rVV10 predicts that CaPb₂Br₅Cl in Cm has a Hill shear modulus of 8.96 GPa, a VRH-averaged elastic modulus E of 23.75 GPa, a largest normal-mode wavenumber at the simulation cell's Brillouin-zone center of 229.6 cm^-1, an energy relative to the composition-weighted average of CaPb₂Br₆ and CaPb₂Cl₆ in their C2/m forms of -4.110 meV per atom, a Poisson's ratio (Voigt–Reuss–Hill average) of 0.326 and an aggregate compressional wave velocity V_P of 2.634 km/s.

r²SCAN predicts that baddeleyite-type TiO₂ in P2₁/c (+1.5% [100]/[010] shear strain) (remark: without LO-TO splitting) has a highest optical phonon frequency at Γ of 797 cm^-1. As measured, unstrained TiO2 (rutile, P42/mnm) has a highest zone-centre phonon of 826 cm⁻¹ (Raman-active B2g mode).

PBEsol predicts that Sn₂SSeTe₂ in C2 (remark: doubtful) has a ⟨ε_∞⟩ of 20.78 and a mean long-wavelength refractive index of 4.559.

PBEsol predicts that FeRu₂Co₃Ga₆ in C2/m has a Hill shear modulus of 102.1 GPa, a VRH-averaged elastic modulus E of 263.7 GPa, a largest normal-mode wavenumber at the simulation cell's Brillouin-zone center of 299.1 cm^-1, an energy relative to the composition-weighted average of FeCoGa₂ and RuCoGa₂ in their P4/mmm forms of 6.808 meV per atom, a Poisson's ratio (Voigt–Reuss–Hill average) of 0.291 and an aggregate compressional wave velocity V_P of 5.977 km/s.

PBEsol on HSE06 bands+SOC predicts that Mg2ZnO3 in Immm (+0.8% uniaxial strain along [001]) has an electron mobility (directional average, 300 K) of 234.2 cm² V⁻¹ s⁻¹, a μ_e along the stress axis at 300 K of 242.1 cm² V⁻¹ s⁻¹ and an electron mobility μ_e at 300 K averaged over directions normal to the stress axis of 230.2 cm² V⁻¹ s⁻¹.

LDA predicts that Au3TaSSe3 in R3m (remark: doubtful) has a ⟨ε_∞⟩ of 8.879 and a mean long-wavelength refractive index of 2.980.

PBEsol predicts that Mg₃Sr in Fm-3m has a ρ(300 K) of 26 uOhm cm.

LDA gives WNb₂S₂Se₄ in P3m1 an E_form of -0.8 eV/atom.

GFN1-xTB (tight binding) predicts that Al₃GaP₂AsSb in Pmm2 has an aggregate compressional wave velocity V_P of 5.409 km/s, an isotropic aggregate V_S of 2.837 km/s and a Θ_D (elastic) of 334.0 K.

r²SCAN predicts that davemaoite (CaSiO₃) in Pm-3m has a theoretical band-gap energy of 4.9 eV.

r²SCAN gives CdGaAlSTe3 in P1 a total (electronic + ionic) dielectric constant of 10.

PBEsol gives BaSr₂NiS₂O₂ in P1 an average nearest-neighbor distance for sulfur atoms of 2.486 Å.

PET-OMat-S (machine-learned potential) predicts that NiAg3 in P4/mmm has a lowest optical-branch frequency at the BZ center (negative for an imaginary mode) of 88.17 cm^-1.

PET-OMat-S (machine-learned potential) predicts that TaCo₂Ga in Fm-3m (-3.6% (001) biaxial strain) (remark: without LO-TO splitting) has a highest optical phonon frequency at Γ of 212 cm^-1.

r²SCAN gives FeBiO4 in Cmmm a cell parameter a of 6.630 Å, a lattice parameter b of 6.787 Å, a unit cell dimension c of 3.228 Å, a calculated density of 7.520 g cm⁻³, a mean nearest-neighbour distance of 2.030 Å and a mean separation ⟨d⟩ between bismuth and its 6 closest neighbors of 2.110 Å.

PBEsol gives Zn₈SeTe₇ in P3m1 (-2% (10-10) biaxial strain) a theoretical band-gap energy of 0.7 eV.

WC+SOC predicts that AlGeTe₂ in R-3m (with the lattice vectors of InGeTe₂) has an electronic density of states near the Fermi level (within about 0.2 eV) of 0.424 states/eV per atom and an average Fermi velocity of 7.009 10⁵ m/s.

PBEsol+D3(BJ)-ATM gives ScInS₂ in P6₃/mmc (remark: without LO-TO splitting) a highest optical phonon frequency at Γ of 372 cm^-1.

PET-MAD-S 1.6 (machine-learned potential) gives TaNb₃Pd₈ in C2/m an isotropic aggregate V_S of 2.435 km/s and a Θ_D (elastic) of 325.8 K.

HISS predicts that VTiTaC3 in C2 has a theoretical band-gap energy of 0.0 eV.

r²SCAN gives InGaSSe in Pmn2₁ (remark: doubtful: it relaxed to a cell whose proportions differ from the given one's by over 8%) an electron effective mass of 0.42 m₀.

PBEsol gives TiSn3S7Se in R3m a direction-averaged hole mass m_h (harmonic mean) of 0.793 m₀.

SG4 predicts that TaTiSi₂ in Amm2 has an E_form of -0.7 eV/atom.

B1WC gives NbRhSn in F-43m an atomic volume of 19 Å^3/atom. As measured, NbRhSn (F-43m) has a volume of 19.21 Å³/atom (diffraction).

PBEsol predicts that CaTaN2 in R-3m has a compression modulus of 214 GPa.

r2SCAN+D3(BJ)+SOC predicts that Ta₃Mo₅ in P4/mmm has an atomic volume of 16 Å^3/atom.

PBEsol predicts that Sc4Ga2CN in P-3m1 has an E_form of -0.9 eV/atom.

r²SCAN gives Cu₂ZnPbTe₄ in I-42m (remark: metallic, and in good metals electrons carry most of the heat; the lattice part leaves out scattering by electrons, so may be too high) a lowest optical-branch frequency at the BZ center (negative for an imaginary mode) of 46.89 cm^-1, a κ_l,avg (300 K) of 5.970 W/m·K, a κ_L perpendicular to c at 300 K of 6.298 W/m·K, a c-axis phonon thermal conductivity κ_ph at T = 300 K of 5.314 W/m·K and a Tr(κ_L)/3 at 300 K with zero isotopic mass variance of 6.062 W/m·K.

HSE06 predicts that BaPtAu4 in Cmmm (at 4 GPa) has an electronic density of states near the Fermi level (within about 0.2 eV) of 0.255 states/eV per atom.

PBEsol predicts that Cd₂Zn₄S₂TeSe₃ in C2 (with the lattice vectors of Mg₂Zn₄S₂TeSe₃) (remark: without LO-TO splitting) has a highest optical phonon frequency at Γ of 299 cm^-1.

HISS gives TiNi in P4/nmm a theoretical band-gap energy of 0.0 eV. As measured, TiNi (phase not stated) has a band gap of 0 eV (metallic, no gap).

LDA gives NbCo in P2/m a theoretical band-gap energy of 0.0 eV.